We ran HSEsol on Sr2SiSe4 (P21/m) and found that its volume is 27.1 Å³/atom.
When FeNiBe4 (P4/mmm) (no spin) is calculated with DFT-r2SCAN, the volume is 8.4 Å³/atom.
We ran DFT-PBE on GaVMoO7 (Ama2, No. 40) and found that its volume is 18.2 Å³/atom.
We ran DFT-r2SCAN on AcAuAl2 (Cmcm) and found that its volume is 23.7 Å³/atom.
When Fe4CoNiAs6 (P2_1/m, No. 11) is calculated with DFT-r2SCAN, the volume is 13.9 Å³/atom.
We ran DFT-r2SCAN on Ni3Zn2Si (P-3m1, No. 164) and found that its volume is 11.3 Å³/atom.
We ran DFT-r2SCAN on titanium dioxide (TiO2) (Fd-3m, No. 227) and found that its volume is 24.2 Å³/atom. In experiments on TiO2 (P42/mnm), the volume is 10.41 Å³/atom (diffraction).
We ran DFT-r2SCAN on LiNi4ZnGe2 (P4/mmm) and found that its volume is 11.5 Å³/atom.
When La2Ru3Zn14 (R-3m, No. 166) is calculated with DFT-r2SCAN, the volume is 16.3 Å³/atom.
When PbSn2ClF5 (Cm) is calculated with r²SCAN+rVV10, the volume is 17.9 Å³/atom.
When LiNi2Al (I4/mmm) is calculated with DFT-r2SCAN, the volume is 11.1 Å³/atom.
We ran DFT-r2SCAN on aluminium phosphate (AlPO4) (P3_1, No. 144) and found that its volume is 15.5 Å³/atom. When AlPO4 (P3121) is measured, the volume is 12.86 Å³/atom (diffraction).
We ran r²SCAN+U on Cd(VO)2(PO4)2 (P2_1/c, No. 14) and found that its volume is 11.8 Å³/atom. Experiment gives Cd(VO)2(PO4)2 (P21/c) a volume of 11.81 Å³/atom (diffraction).
We ran DFT-r2SCAN on Sc2Zr2NS3 (R3m) and found that its volume is 16.2 Å³/atom.
We ran DFT-PBE on Na2NiMnF6 (P21/c) and found that its volume is 12.5 Å³/atom.
We ran r²SCAN+rVV10 on Tl2MgS2 (P-3m1, No. 164) and found that its volume is 24.7 Å³/atom.